When 1T-niobium(IV) selenide (at 4 GPa) is calculated with HSE06+D3(BJ), the theoretical VBM–CBM gap is 0.00 eV. In the lab, NbSe2 (P63/mmc) at ambient pressure shows a band gap of 0 eV (a metal, no gap). When TaW3Ni2 (space group #42) is calculated with HISS, the theoretical VBM–CBM gap is 0.00 eV. When magnesium telluride (MgTe) (space group #160) is calculated with HSE06, the theoretical VBM–CBM gap is 3.28 eV. In experiments on MgTe (F-43m), the band gap is 3.67 eV (2 K). We ran HSE06 on Sr3AlIn2 (space group P4/mmm) and found that its theoretical VBM–CBM gap is 0.00 eV. When La2SeF2Cl2 (space group #166) (+2.4% uniaxial strain along [1-100], other dimensions held) is calculated with rVV10, the theoretical VBM–CBM gap is 2.49 eV. We ran HSE06 on sodium metaaluminate (NaAlO2) (space group #122) (on the lattice of NaGaO2) and found that its theoretical VBM–CBM gap is 5.41 eV. When ZnAl4Sb4S (space group #160) (+1.12% shear strain between [0001] and [1-100]) is calculated with r2SCAN+D3(BJ)-ATM, the theoretical VBM–CBM gap is 0.71 eV. We ran vdW-DF2 on TiPdP (space group P-62m) and found that its theoretical VBM–CBM gap is 0.00 eV. We ran HSE06 on BaCaTe2 (space group R-3m) and found that its theoretical VBM–CBM gap is 2.21 eV. We ran HSE06 on YPdLi4 (space group #216) and found that its theoretical VBM–CBM gap is 0.00 eV. When chalcopyrite copper indium selenide (space group #122) (+1.6% uniaxial strain along [110]) is calculated with r2SCAN0, the theoretical VBM–CBM gap is 1.59 eV. Experimentally, unstrained CuInSe2 (chalcopyrite, I-42d) has a band gap of 0.98 eV. We ran HSEsol on BaZn2P2 (space group Fmmm) and found that its theoretical VBM–CBM gap is 0.00 eV.